DFT results

According to r²SCAN, LaPdZn11 in C2/m, #12 has a heat of formation of -0.29 eV per atom.
According to r²SCAN, Hf2PdAl3 (11-22) in P63/mmc, #194 has a WF of 4.13 eV.
At the r²SCAN level, a neutral vacancy on the N sublattice in anti-NiAs-type NbN shows a change in total cell magnetization due to one vacancy of 0.00 Bohr magnetons.
At the r²SCAN level, cubic HfO2 in Fm-3m, #225 shows a heat of formation of -3.72 eV per atom. As measured, HfO2 (monoclinic, P21/c) has a formation enthalpy of -1113 kJ/mol, or -3.845 eV/atom (298 K).
According to r²SCAN, Mn2CoGe in Imm2, #44 has a largest atomic magnetic moment of 3.50 Bohr magnetons, a μ0M of 0.00 T, a magnitude of the spin polarisation P at the Fermi energy of 0.00 % and a FM stabilisation energy against the most favourable competing order of -43 meV per magnetic atom. When Mn2CoGe (F-43m) is measured, the saturation moment per atom is 0.7475 μB (polycrystal, 5 K, SQUID).
At the r²SCAN level, La2AgZn5 in Cmcm, #63 shows a magnetization M of 0.00 Bohr magnetons per atom.
At the HSE level, ScNbO4 in P21/c, #14 shows a calculated bandgap of 4.96 eV. As measured, ScNbO4 (monoclinic wolframite-type, P2/c) has a band gap of 4.8 eV (powder, UV-vis diffuse reflectance).
According to HSE, Sr7AgTi6Ir2O24 in P1, #1 has a heat of formation of -2.70 eV per atom.